With r2SCAN, we obtain for layered perovskite LaNaO4Ti a magnetic moment per atom of 0.0 μB per atom.
Calculations on CrTe4TiV (space group Cm, #8) with r2SCAN yield a theoretical density of 6.19 g/cc, an energy relative to competing phases of 22 meV/atom and an energy of cohesion of 3.77 eV per atom.
With r2SCAN, we obtain for CdSe4Zn3 (space group P-43m, #215) a κph,a (300 K, r2SCAN BTE) of 8.30 W/(m·K), a lattice thermal cond. κ_latt ∥ b (T = 300 K, r2SCAN, Boltzmann eq.) of 8.30 W/(m·K), a κL along c at room temperature (r2SCAN-BTE) of 8.30 W/(m·K), a phonon mean free path at 50% cumulative lattice thermal conductivity at room temperature (BTE, r2SCAN) of 114.7 nm, a Tr(κL)/3 of the isotopically pure material at room temperature (BTE, r2SCAN functional) of 8.52 W/(m·K) and a τ_4ph⁻¹/τ_tot⁻¹ for heat-carrying modes (r2SCAN-BTE, T = 300 K) of 15.8 %.
With HSE06, with r²SCAN's spin-orbit correction, we obtain for barium tetragermanate-type BaO9Si4 (space group P321, #150) a computed bandgap of the photodiode absorber of 6.48 eV.
With r2SCAN, we obtain for RbNbO3 (space group P4mm) a mean atomic volume of 16 Å^3/atom. Experimentally, RbNbO3 (P-1) has a volume of 17.27 Å³/atom (diffraction).
Calculations on Zr4CuAl (space group P-6m2) with r2SCAN yield an incompressibility of 105 GPa.
With r2SCAN, we obtain for S5Sc6 (space group C2/m, #12) a r2SCAN square-wire resistivity ρ (w = 8 nm, T = 300 K, any SOC correction included) of 94.4 μΩ cm, a Drude relaxation time at room temperature (r2SCAN, with any spin-orbit correction) of 12.9 fs, a phonon-limited resistivity at 77 K from the Ziman formula (r2SCAN, including any spin-orbit correction) of 7.58 μΩ cm, a plasma frequency (r2SCAN, with any SOC correction) of 2.44 eV, a relative increase in electron-phonon resistivity with temperature at room temperature in r²SCAN (spin-orbit correction included, if any) of 0.384 % per K and a ratio of the largest to the smallest principal resistivity of 1.08.
Calculations on a (110) slab of gamma-BrCu (space group F-43m, #216) with r2SCAN yield an ionization potential (IP) of 5.2 eV.
With r2SCAN, we obtain for MnNi8Y3 (space group R3m, #160) a maximum local magnetic moment of 4.11 μB, a magnetization of 0.37 T, an absolute DOS spin polarization at EF of 47 % and an energy gain of the FM state over the most stable alternative spin configuration of 19 meV per magnetic atom.
With r²SCAN+rVV10, we obtain for AsCa4Si (space group I4mm, #107) a mean atomic volume of 27 Å^3/atom.
Calculations on chalcopyrite AlCuS2 (temperature: 900, carriers: electrons, doping: 19) with r2SCAN yield a best-to-worst-axis S²σ ratio at 900 K from AMSET, at the electron concentration that maximizes the best-axis S²σ of 1.1, a maximum figure of merit zT under electron doping at 900 K using an assumed lattice thermal conductivity of 1.15, a deformation potential constant E1 for electrons of 3.6 eV, a high-frequency dielectric constant used as input to AMSET of 6.0, a total (electronic + ionic) dielectric constant passed to AMSET of 7.9 and an effective polar-optical-phonon (POP) energy of 54 meV.
Calculations on Ag2GeHgSTe3 (space group Cm, #8) with r²SCAN+rVV10 yield a theoretical density of 6.48 g/cc, an energy relative to competing phases of 37 meV/atom and an energy of cohesion of 2.84 eV per atom.
Calculations on CdCu2GeS2Te2 (space group C2, #5) (temperature: 600, bands: hse06, carriers: holes, doping: 19) with strained cells' stresses (r²SCAN+rVV10) yield a longitudinal elastic modulus (AMSET input) of 99 GPa.
Calculations on β-MoSi2 with r2SCAN yield an E_f of -0.4 eV per atom. In the lab, MoSi2 (I4/mmm) shows a formation enthalpy of -130 kJ/mol.
With strained cells' stresses (r²SCAN), we obtain for Sr3Ir(CN)3 (space group P63/m) a longitudinal elastic modulus (AMSET input) of 95 GPa.
Calculations on As3Fe4Ge (space group Pm, #6) with r2SCAN yield a magnetic moment per atom of 0.0 μB per atom.
Calculations on CuRb2Sb (space group Cmcm, #63) with r2SCAN yield an incompressibility of 17 GPa.
With r2SCAN, we obtain for CGaTa3 (space group Pm-3m, #221) a magnetic moment per atom of 0.3 μB per atom.
Calculations on MgPSbSi (space group I2_12_12_1, #24) with DD-RSH-CAM with spin-orbit coupling yield a computed minimum direct energy gap less the fundamental gap with the dielectric-dependent range-separated hybrid DD-RSH-CAM of 0.00 eV.
With r2SCAN, we obtain for SSiTe (space group P2_1/c, #14) a mean atomic volume of 31 Å^3/atom.
Calculations on BO4ScSr (space group Pnma, #62) with r2SCAN yield an ε_inf of 3.31, a frequency of the lowest Γ-point optical mode of 59 cm-1 and a highest Γ-point phonon frequency including LO–TO splitting of 1376 cm-1.
With HSE06 with spin-orbit coupling where it matters, over all directions, we obtain for BPSi2 (space group I-42d, #122) an electron effective mass of 0.32 m_e.
With r2SCAN, we obtain for SrZn5 (space group P6/mmm) a theoretical density of 6.30 g/cc, an energy relative to competing phases of 27 meV/atom, an energy of cohesion of 1.75 eV per atom and a DOS at the Fermi level of 0.33 per eV per atom.
Calculations on ScFeAl (space group Cmcm) with r2SCAN yield a shear modulus of elasticity of 68 GPa and a Young's modulus (Y) of 166 GPa.